Computed values

magnesia in R3m, no. 160 / r2SCAN+D4 (remark: without LO-TO splitting) / highest zone-center phonon: 664 cm-1 [experiment: MgO (rocksalt, Fm-3m): highest zone-centre phonon 401 cm⁻¹ (powder, IR absorption)]
FeCu3 in P4/mmm / EAM (force field) (remark: doubtful) / volume: 11.9 Å³/atom
Na2MgZnSTe2 in Cm, no. 8 / TASK / electron effective mass: 0.39 m_e
Hf2CrIn in P4/mmm, no. 123, +0.8% axial strain in the [100] direction / HSE06 / density of states within about 0.2 eV of the Fermi level: 0.365 states/eV per atom / mean Fermi velocity: 4.591 10⁵ m/s / energy relative to the unstrained cell: 0.680 meV/atom / uniaxial stress, positive in tension: 1.382 GPa
NaHF in C2/m, no. 12 / PBEsol (remark: doubtful) / lattice constant c: 7.218 Å
Cs2Ag2ThS4 in C2/m, no. 12 / rev-vdW-DF2 (remark: doubtful: it includes the strain energy of another functional's geometry) / formation energy: -1.31 eV/atom
Ga3InNAs3 in Pmm2, no. 25 / r2SCAN+SOC / calculated band gap: 0.00 eV
Cd2HgZnSe3S in Pmm2, no. 25 / PBEsol+D3(BJ) / formation energy: -0.47 eV/atom